First-principles data

Q: What does HSEsol give for HfMn2Sb2 (I4/mmm)?
A: The calculated energy band gap is 0.00 eV.

Task: estimate the GGA-PBEsol result for trigonal AgNiIn2 (P3m1, #156) (at a pressure of 16 GPa).
Answer: calculated energy band gap 0.00 eV

Task: estimate the HSE06+D3 result for monoclinic Se2O (C2, #5) (remark: doubtful: it relaxed to a cell whose proportions differ from the given one's by over 8%).
Answer: calculated energy band gap 2.33 eV

Q: What does WC give for trigonal Ru7Rh2Ni (P3m1, #156)?
A: The calculated energy band gap is 0.00 eV.

Q: What does HSE06 give for ScPt5P (P4/mmm)?
A: The calculated energy band gap is 0.00 eV.

Q: What does r²SCAN give for LaPtAu2 (C2/c) (at 3 GPa)?
A: The calculated energy band gap is 0.00 eV.

Q: What does SOGGA give for RhPdO2 (R-3m) (-2.4% uniaxial strain along [0001], other dimensions held)?
A: The calculated energy band gap is 0.00 eV.
When unstrained RhPdO2 (R-3m) is measured, the band gap is 0 eV (metallic, no gap).

Q: What does HSE06 give for orthorhombic ordered In0.875Al0.125N (Amm2, #38)?
A: The calculated energy band gap is 0.95 eV.

Q: What does HSE12 give for tetragonal CaAu2Sn7 (I4/mmm, #139)?
A: The calculated energy band gap is 0.00 eV.

Task: estimate the HSE06 result for orthorhombic TaGeW2Si2 (Amm2, #38) (at a pressure of 10 GPa).
Answer: calculated energy band gap 0.00 eV

Task: estimate the DSH result for corundum-type In2O3 (ε_[1-100] = -3%, uniaxial).
Answer: calculated energy band gap 3.55 eV
Experimentally, unstrained In2O3 (corundum type, R-3c) has a band gap of 3.0 eV (approximate).

Q: What does r²SCAN give for trigonal SnGeSe3 (P-31m, #162)?
A: The calculated energy band gap is 0.00 eV.

Task: estimate the HSE06 result for orthorhombic Mo2C.
Answer: calculated energy band gap 0.00 eV
As measured, Mo2C (Pbcn) has a band gap of 0 eV (a metal, no gap).

Task: estimate the GGA-PBEsol result for In2GaAlO6 (Cm) (+1% biaxial strain in the (010) plane, other dimensions held).
Answer: calculated energy band gap 1.69 eV

Task: estimate the HSE06+D3(BJ) result for monoclinic C12F8N4S2 (C2/m, #12).
Answer: calculated energy band gap 1.05 eV

Task: estimate the B3LYP result for tetragonal LaScAl2O6 (P4/mmm, #123) (strained +0.75% in shear between [100] and [001]).
Answer: calculated energy band gap 3.74 eV

Q: What does PBEsol+D3(BJ) give for tetragonal La2Sb2O4I3Br (I4mm, #107)?
A: The calculated energy band gap is 1.25 eV.

Q: What does HSE12 give for orthorhombic Se (C2221, #20) (under uniaxial strain of -3% in the [010] direction, other dimensions fixed)?
A: The calculated energy band gap is 1.69 eV.
Measurements on unstrained Se (hexagonal selenium, P3121) find a band gap of 1.8 eV (quoted experimental value).

Q: What does GGA-PBEsol give for monoclinic Mo4WAl (C2/m, #12) (+2% (001) biaxial strain)?
A: The calculated energy band gap is 0.00 eV.

Task: estimate the HSE12 result for tetragonal Cr2NiCu (P4/mmm, #123) (remark: doubtful: it relaxed to a cell whose proportions differ from the given one's by over 8%).
Answer: calculated energy band gap 0.00 eV

Q: What does HSE06 give for cubic MnHg3Se4 (P-43m, #215) (collinear AFM, moments changing sign from one (001) plane to the next)?
A: The calculated energy band gap is 0.69 eV.

Q: What does GGA-PBEsol give for monoclinic Ba4AgP (P2/m, #10)?
A: The calculated energy band gap is 0.00 eV.

Task: estimate the HSE06 result for monoclinic MgCdCu4P4 (C2/m, #12).
Answer: calculated energy band gap 0.00 eV

Task: estimate the r2SCAN+D3(BJ) result for monoclinic Mo2Re2S5TeSe2 (Pm, #6) (ε_[100] = +0.5%, uniaxial).
Answer: calculated energy band gap 0.00 eV

Q: What does HSE06 give for tetragonal BiFeO3 (ε_[100] = +3%, uniaxial)?
A: The calculated energy band gap is 2.78 eV.

Task: estimate the r²SCAN result for orthorhombic K2Pd2CoS4 (Fmmm, #69) (collinear AFM, moments changing sign from one (001) plane to the next).
Answer: calculated energy band gap 0.45 eV

Q: What does GGA-PBEsol give for cubic La3Te4 (I-43d, #220) (ε_[110] = -1%, uniaxial)?
A: The calculated energy band gap is 0.00 eV.

Q: What does GLLB-SC give for orthorhombic HfSi2O6 (C222, #21)?
A: The calculated energy band gap is 9.26 eV.

Q: What does r²SCAN give for Ti2CuAl (P21/m)?
A: The calculated energy band gap is 0.00 eV.

Task: estimate the WC result for Ti4AlC2S (P-6m2).
Answer: calculated energy band gap 0.00 eV

Task: estimate the rVV10 result for C2Cl4N3P (Cmcm) (at 0.5 GPa).
Answer: calculated energy band gap 3.42 eV

Task: estimate the r²SCAN result for orthorhombic BaSiOSe2 (P212121, #19) (using the SrSiOSe2 cell parameters).
Answer: calculated energy band gap 3.32 eV